WRuO₄ (space group Cmmm, no. 65)
functional: PBEsol
remark: without LO-TO splitting
highest phonon wavenumber at q = 0 (without LO–TO splitting): 772 cm-1

VGeO₄ (space group Cmmm, no. 65)
functional: MACE-MPA-0 (machine-learned potential)
remark: without LO-TO splitting
highest phonon wavenumber at q = 0 (without LO–TO splitting): 726 cm-1

CdZn₃O₄ (space group Amm2, no. 38)
functional: PBEsol
calculated electronic band gap: 0.27 eV
experiment: CdZn3O4 (alloy, P63mc): band gap 2.46 eV (film, near-band-edge luminescence)

Ge3Si5 (space group P3m1), Ga substituting for Si (site 3 of 5), 1 in 20
functional: PBE
remark: doubtful: it includes the strain energy of another functional's geometry
ΔE_sub: 0.25 eV

Ni₂GeSi(010) surface (space group Pmc2₁, no. 26), 5.6 Å film
functional: PBE
remark: doubtful: it includes the strain energy of another functional's geometry
surface energy γ: 1.89 J/m^2

Nb2WMo2 (space group C2/m), (001) surface, 8.2 Å film
functional: PBEsol
surface energy γ: 3.37 J/m^2

NbWMo(010) surface (space group Fmm2, no. 42), 4.5 Å film
functional: MACE-MPA-0 (machine-learned potential)
surface energy γ: 2.56 J/m^2

ZrTiN(100) surface (space group Cmmm, no. 65), 10.4 Å film
functional: PBEsol
mean nearest-neighbour (NN) spacing: 2.114 Å
distance between the top and bottom atomic planes of the slab: 9.426 Å
minimum distance between any two atoms: 2.001 Å